PET-OMat-S (machine-learned potential) run on ordered ZrPCl0.5Br0.5, nanosheet, under an in-plane biaxial strain of +1% finished: energy relative to the unstrained cell = 0.820 meV/atom, mean in-plane stress, positive in tension = 0.565 N/m
optB86b-vdW run on carborundum in R3m, no. 160 (remark: doubtful: it includes the strain energy of another functional's geometry) finished: energy of formation = 0.5 eV per atom [experiment: SiC (3C, F-43m): formation enthalpy -64 kJ/mol]
GGA-PBE run on NiSi in Pmmn finished: volume = 12 Å³ per atom [experiment: NiSi (Pnma): volume 12.10 Å³/atom (diffraction)]
r²SCAN run on 1T-platinum(IV) selenide in P-3m1, no. 164, -2% axial strain in the [0001] direction finished: density of states within about 0.2 eV of the Fermi level = 0.195 states/eV per atom, mean Fermi velocity = 4.889 10⁵ m/s
GGA-PBE run on SnReS2Se2 in P3m1, no. 156 finished: density of states within about 0.2 eV of the Fermi level = 0.482 states/eV per atom
GGA-PBE run on MoTe2, sheet, +4.8% uniaxial strain along a shortest lattice vector, other dimensions held finished: energy relative to the unstrained cell = 19.87 meV/atom, uniaxial stress, positive in tension = 3.304 N/m
MACE-MPA-0+D3(BJ) (machine-learned potential) run on Cu2O in Pn-3m, +3% uniaxial strain along [111], other dimensions held finished: energy relative to the unstrained cell = 4.623 meV/atom, uniaxial stress, positive in tension = 3.726 GPa
r²SCAN run on Sn3PbSeS3 in Imma, no. 74 finished: energy of formation = -0.5 eV per atom
GFN1-xTB (tight binding) run on ordered Si0.5Ge0.5 in R-3m, no. 166, -0.75% (0001) biaxial strain finished: energy relative to the unstrained cell = 1.381 meV/atom, mean in-plane stress, positive in tension = -1.289 GPa
GGA-PBEsol run on R8 elemental tin finished: volume = 30 Å³ per atom [experiment: Sn (I41/amd): volume 27.05 Å³/atom (diffraction)]
r²SCAN+D3(BJ) run on molybdenum mononitride in F-43m, no. 216 finished: energy of formation = -0.1 eV per atom [experiment: MoN (phase not stated): formation enthalpy -17 kcal/mol]
GGA-PBEsol run on Mg7PbSe6Te2 in Amm2, no. 38, +2.4% strain along [001], no Poisson relaxation finished: mean distance to the nearest neighbour = 2.637 Å, shortest distance from Se to its first shell of neighbours = 2.567 Å, longest distance from Se to its first shell of neighbours = 2.628 Å
HSE run on SiSn in Pmma finished: computed smallest direct gap = 0.202 eV
HSE run on BaPbZr2O6 in Pmm2, no. 25, biaxially strained by +3% in the (100) plane, cell otherwise fixed finished: computed smallest direct gap = 4.818 eV
GGA-PBEsol run on InGaS2, sheet, +3% uniaxial strain in its plane, at right angles to a shortest lattice vector (remark: doubtful) finished: ionization potential = 6.1 eV
PET-OMAD-S (machine-learned potential) run on wurtzite InN in P63mc (remark: without LO-TO splitting) finished: top optical phonon = 555 cm⁻¹ [experiment: InN (F-43m): highest zone-centre phonon 457 cm⁻¹ (film, Raman scattering)]